{"formula": "CdAgSb", "sg": "F-43m", "xc": "DFT (LDA)", "D(E) averaged from about 0.2 eV below to about 0.2 eV above EF [states/eV per atom]": 0.306, "avg. Fermi velocity vF [10⁵ m/s]": 9.391}
{"formula": "theta-TaN", "sg": "P-6m2", "case": "+1.5% uniaxial strain along [1-100]", "xc": "LDA (VWN)", "D(E) averaged from about 0.2 eV below to about 0.2 eV above EF [states/eV per atom]": 0.037}
{"formula": "InTe-II", "xc": "WC+SOC", "D(E) averaged from about 0.2 eV below to about 0.2 eV above EF [states/eV per atom]": 0.473, "avg. Fermi velocity vF [10⁵ m/s]": 9.797}
{"formula": "face-centered cubic Ti", "measured": "Ti (P63/mmc): plasma energy 2.52 eV (Drude fit by eye to infrared optical constants)", "xc": "DFT-PBEsol", "D(E) averaged from about 0.2 eV below to about 0.2 eV above EF [states/eV per atom]": 1.654, "avg. Fermi velocity vF [10⁵ m/s]": 3.551, "Drude ħω_p (rms average over x, y and z) [eV]": 6.016, "directionally averaged resistivity–mean free path product [10⁻¹⁶ Ω m²]": 5.269}
{"formula": "Zr2MoC", "sg": "P6_3/mmc", "xc": "DFT-PBEsol", "D(E) averaged from about 0.2 eV below to about 0.2 eV above EF [states/eV per atom]": 0.973}
{"formula": "AgCuSn2", "sg": "P3m1", "xc": "DFT-PBEsol", "D(E) averaged from about 0.2 eV below to about 0.2 eV above EF [states/eV per atom]": 0.440, "Drude ħω_p (rms average over x, y and z) [eV]": 8.357, "intraband plasma frequency ωp (E ∥ ab) [eV]": 8.364, "Drude plasma frequency for light polarized along c [eV]": 8.343, "directionally averaged resistivity–mean free path product [10⁻¹⁶ Ω m²]": 7.921, "in-plane ρλ product [10⁻¹⁶ Ω m²]": 7.866}
{"formula": "hexagonal MgB2", "measured": "plasma energy 6.3 eV (roughly, along c, from the spectral weight below 1.7 eV, at room temperature, by ellipsometry and reflectivity, on a single crystal), plasma energy 6.3 eV (in the basal plane, 295 K, ellipsometry and reflectivity)", "xc": "DFT-PBE", "D(E) averaged from about 0.2 eV below to about 0.2 eV above EF [states/eV per atom]": 0.235, "avg. Fermi velocity vF [10⁵ m/s]": 8.349, "Drude ħω_p (rms average over x, y and z) [eV]": 7.033, "intraband plasma frequency ωp (E ∥ ab) [eV]": 7.160, "Drude plasma frequency for light polarized along c [eV]": 6.771, "directionally averaged resistivity–mean free path product [10⁻¹⁶ Ω m²]": 9.109}
{"formula": "nickeline (NiAs)", "sg": "P6_3/mmc", "case": "under 5 GPa pressure", "xc": "DFT-PBEsol", "D(E) averaged from about 0.2 eV below to about 0.2 eV above EF [states/eV per atom]": 0.532, "Drude ħω_p (rms average over x, y and z) [eV]": 6.614, "intraband plasma frequency ωp (E ∥ ab) [eV]": 6.559, "Drude plasma frequency for light polarized along c [eV]": 6.723, "directionally averaged resistivity–mean free path product [10⁻¹⁶ Ω m²]": 8.177, "in-plane ρλ product [10⁻¹⁶ Ω m²]": 8.452}
{"formula": "ordered Ti0.5Zr0.5N", "sg": "P-6m2", "case": "in the HfZrN2 lattice", "xc": "WC", "D(E) averaged from about 0.2 eV below to about 0.2 eV above EF [states/eV per atom]": 0.319}
{"formula": "CuMgAs", "sg": "P4/nmm", "xc": "DFT-PBE", "D(E) averaged from about 0.2 eV below to about 0.2 eV above EF [states/eV per atom]": 0.345}
{"formula": "rock-salt HfN", "sg": "Fm-3m", "case": "-3.6% biaxial (110) strain at constant perpendicular cell length", "xc": "PBE+SOC", "D(E) averaged from about 0.2 eV below to about 0.2 eV above EF [states/eV per atom]": 0.271, "avg. Fermi velocity vF [10⁵ m/s]": 11.43}
{"formula": "rock-salt ScAs", "sg": "Fm-3m", "case": "-1% biaxial strain in the (001) plane", "xc": "DFT-PBE", "D(E) averaged from about 0.2 eV below to about 0.2 eV above EF [states/eV per atom]": 0.135, "E_strain [meV atom⁻¹]": 2.946, "half-trace of the in-plane stress tensor (compression negative) [GPa]": -2.281}